First-principles data

LDA gives W3Zr3Sb2 (R32, rhombohedral) (remark: doubtful: it includes the strain energy of another functional's geometry) a formation enthalpy of -0.1 eV per atom.
GGA-PBEsol predicts that Al8Cu3Pt2Co3 (Pmm2, orthorhombic) (+2.4% (001) biaxial strain) has an electronic DOS in a window of about ±0.4 eV centered on the Fermi energy of 0.382 states/eV per atom, a near-EF spin polarization of -0.58 %, a largest local magnetic moment (spin contribution) of 0.527 Bohr magnetons, a strain energy of 5.515 meV atom⁻¹ and an avg. in-plane stress (+ = tension) of 3.396 GPa.
GGA-PBE predicts that Al2Zn5Co6 (P6_3/mmc, hexagonal) has a largest local magnetic moment (spin contribution) of 1.280 Bohr magnetons.
GGA-PBE gives RuVGe (Ima2, orthorhombic) an a of 7.123 Å, a lattice parameter b of 11.18 Å and a unit-cell parameter c of 6.513 Å.
GGA-PBE predicts that Pd6SiGe2 (P3) (+0.8% biaxial strain in the (0001) plane) (remark: doubtful) has a strain energy of 0.627 meV atom⁻¹.
PET-OMat-S (machine-learned potential) predicts that W2GaCuO8 (P2, monoclinic) (uniaxial [100] strain of -3%) has a strain energy of 4.849 meV atom⁻¹ and a σ (uniaxial, tension positive) of -4.584 GPa.
GGA-PBEsol predicts that Ge2Sb2S5 (Cm) has a volume of 22 Å^3/atom.
r²SCAN gives AlIn2AsSb2 (Imm2, orthorhombic) (-1.5% (001) biaxial strain) a calculated Eg of 0.2 eV.
GGA-PBE predicts that divanadium nitride (R-3m, rhombohedral) has an electronic DOS in a window of about ±0.2 eV centered on the Fermi energy of 0.811 states/eV per atom and a Fermi velocity averaged over the Fermi surface of 2.998 10⁵ m/s.
GGA-PBEsol gives Na2TiWO6 (R3) (at 6 GPa) a volume of 11 Å^3/atom.
PBE+D3(BJ) predicts that CuAu-I ordered InGaAs2 (P-4m2) (-1.5% uniaxial strain along [110]) has a lowest optical phonon frequency at Γ (imaginary shown as negative) of 55.57 cm-1.
r²SCAN predicts that Sn3Si (R3m, rhombohedral) has a volume of 31 Å^3/atom.
SevenNet-l3i5 (machine-learned potential) predicts that Y2SmO4Cl (P4/mmm, tetragonal) (P = 3 GPa) has a volume of 17 Å^3/atom.
GGA-PBE gives a nanosheet of TaAsCl (uniaxial ε = +0.8% along the shortest lattice translation) (remark: doubtful: the cells may differ in a second way, such as a distortion that only some of them made, so their differences needn't come from the stated change) a lowest optical phonon frequency at Γ (imaginary shown as negative) of 90.78 cm-1.
vdW-DF predicts that TaTiO4 (Pmn2_1, orthorhombic) (lattice parameters set to TiVO4 values) (remark: doubtful) has an electronic DOS in a window of about ±0.4 eV centered on the Fermi energy of 0.424 states/eV per atom and a near-EF spin polarization of 32.72 %.
PBE+D3(BJ) gives AlB7P8 (Pmm2) a formation enthalpy of 0.1 eV per atom.
GGA-PBE gives MoPt2-type Pt2V (Immm, orthorhombic) (+2.4% (100) biaxial strain) a volume of 15 Å^3/atom. As measured, unstrained Pt2V (Immm) has a volume of 14.39 Å³/atom (diffraction).
rev-vdW-DF2 predicts that WReS4 (P-6m2) (at 4 GPa) has an a of 3.122 Å, a unit-cell parameter c of 11.80 Å, a volumetric mass density of 8.305 g/cc, a mean nearest-neighbor separation of 2.402 Å, a distance from tungsten to the closest atom in its first coordination shell of 2.404 Å and a largest W–ligand distance in the first coordination shell of 2.404 Å.
MACE-MPA-0 (machine-learned potential) gives TiCo2Cu (P3m1) (remark: without LO-TO splitting) a highest optical phonon frequency at Γ of 237 cm-1.
WC predicts that LuAlO3 (Imma) has a calculated Eg of 4.5 eV.
r²SCAN predicts that Zn2MgSSe2 (P3m1, trigonal) (lattice parameters set to CdZn2SSe2 values) has a lowest optical phonon frequency at Γ (imaginary shown as negative) of 51.13 cm-1, a ⟨ε∞⟩ of 5.396, a direction-averaged n(0) of 2.323 and a refractive index difference ne − no of -0.068.
GGA-PBEsol predicts that α-manganese monotelluride (P6_3/mmc, hexagonal) (magnetic moments reversed on every other (0001) plane) has an electronic DOS in a window of about ±0.4 eV centered on the Fermi energy of 0.305 states/eV per atom, a largest local magnetic moment (spin contribution) of 4.220 Bohr magnetons and a total energy relative to the ferromagnetically initialized calculation of -149.5 meV per Mn atom. As measured, MnTe (NiAs type, P63/mmc) has an ordered moment of 5 μB (for Mn).
GGA-PBEsol gives Au6Cs4S5 (P31m, trigonal) (P = 1 GPa) a conduction-band effective mass of 0.61 m_e.
Stillinger-Weber (force field) gives ZnHgTe2 (P3m1, trigonal) (P3m1 ordered phase, 33% dissimilar pairs) a volume of 31 Å^3/atom.
LDA predicts that hexagonal erbium disilicide (-3% (0001) biaxial strain) has a near-EF spin polarization of -83.39 % and a largest local magnetic moment (spin contribution) of 2.520 Bohr magnetons.
PET-OMat-S (machine-learned potential) gives Al2Ga2SbAs3 (Cm, monoclinic) a VRH shear modulus G of 36.20 GPa, a modulus of elasticity (Hill average) of 89.97 GPa, a Hill-averaged Poisson ratio of 0.242, a Vickers hardness (empirical model) of 5.467 GPa, an aggregate compressional wave velocity VP of 4.886 km/s and a transverse elastic wave velocity in the polycrystal of 2.849 km/s.
GGA-PBE predicts that MgLaLuGe2 (Cmmm) has an electronic DOS in a window of about ±0.2 eV centered on the Fermi energy of 0.300 states/eV per atom.
r²SCAN gives Al3Ru (P4_2/mnm, tetragonal) (lattice parameters set to RuIn3 values) a calculated Eg of 0.6 eV.
GGA-PBEsol predicts that Al2GaInSb4 (R3m, rhombohedral) has a lowest optical phonon frequency at Γ (imaginary shown as negative) of 30.57 cm-1.
GGA-PBE gives In6Sn (C2/m) (+1.5% biaxial strain in the (001) plane) (remark: doubtful: the k-mesh, or the interpolation on it, may be too coarse) an electronic DOS in a window of about ±0.2 eV centered on the Fermi energy of 0.442 states/eV per atom.
GGA-PBEsol predicts that FeMn2Ni (P2/m) (remark: doubtful) has an electronic DOS in a window of about ±0.2 eV centered on the Fermi energy of 1.548 states/eV per atom, a Fermi velocity averaged over the Fermi surface of 2.352 10⁵ m/s, a near-EF spin polarization of -2.77 %, a largest local magnetic moment (spin contribution) of 1.646 Bohr magnetons, a Drude plasma energy ħω_p averaged over directions of 5.429 eV and a directionally averaged resistivity–mean free path product of 5.180 10⁻¹⁶ Ω m².
r²SCAN predicts that Zn3SSe2 (Cmc21) has a directionally averaged hole effective mass (harmonic mean) of 0.399 m_e.